r2SCAN0 run on CaSrGe4O10 [P1, triclinic] finished: calculated energy band gap = 5.55 eV
MACE-MPA-0 (machine-learned potential) run on FeLa2LiO6 [R-3, rhombohedral], -1% isotropic strain within the (11-20) plane (remark: not the ground state) finished: mean atomic volume = 11.7 A^3/atom
PBE0 run on GeSi5 [C222, orthorhombic], +3% isotropic strain within the (001) plane finished: calculated energy band gap = 1.25 eV
AM05 run on MgSc2Fe [P4/mmm], +2% biaxial strain in the (001) plane finished: electronic DOS in a window of about ±0.2 eV centered on the Fermi energy = 0.504 states/eV per atom, mean biaxial stress (tension positive) = 2.650 GPa
MACE-MPA-0 (machine-learned potential) run on NbHfPb2O6 [P4/mmm, tetragonal] (remark: without LO-TO splitting) finished: maximum zone-center phonon frequency (no LO-TO splitting) = 628 cm⁻¹
r2SCAN run on AlGa2B2As5 [Cm, monoclinic], Cm ordering, 50% unlike pairs finished: E_form = -0.20 eV atom⁻¹
PBEsol run on Sn4GaZn3Sr2 [P-4m2, tetragonal] finished: E_form = -0.37 eV atom⁻¹
LDA run on In2Ni3AgZr2 [P-4m2, tetragonal], uniaxially strained by +3% along [001], zero transverse strain finished: electronic DOS in a window of about ±0.2 eV centered on the Fermi energy = 0.695 states/eV per atom
PBEsol run on Rh2Co [C2/m], -0.75% uniaxial strain along [010] finished: mean atomic volume = 12.6 A^3/atom
PET-OMat-S (machine-learned potential) run on NiWO4 [P2/c] finished: mean atomic volume = 11.2 A^3/atom [measured: volume 10.65 Å³/atom (diffraction)]
r2SCAN run on TiCuInCl6 [P312, trigonal] (remark: without LO-TO splitting) finished: maximum zone-center phonon frequency (no LO-TO splitting) = 299 cm⁻¹
WC run on RhAg2Cu3 [P3m1] finished: electronic DOS in a window of about ±0.2 eV centered on the Fermi energy = 0.643 states/eV per atom
PBEsol run on IrCa3O6 [Fm-3m, cubic] (remark: doubtful: two programs disagree under PBEsol) finished: electronic DOS in a window of about ±0.2 eV centered on the Fermi energy = 0.564 states/eV per atom
HISS run on RuSrTeO6 [P312, trigonal], biaxially strained by -2.25% in the (0001) plane, cell otherwise fixed finished: calculated energy band gap = 2.93 eV
PBEsol run on Hg4BeSe3S2 [Imm2, orthorhombic], at a pressure of 4 GPa finished: mean atomic volume = 23.4 A^3/atom
HSEsol run on Ga2Al2BaO7 [P63/m, hexagonal], at a pressure of 4.5 GPa finished: electron effective mass = 0.39 m_e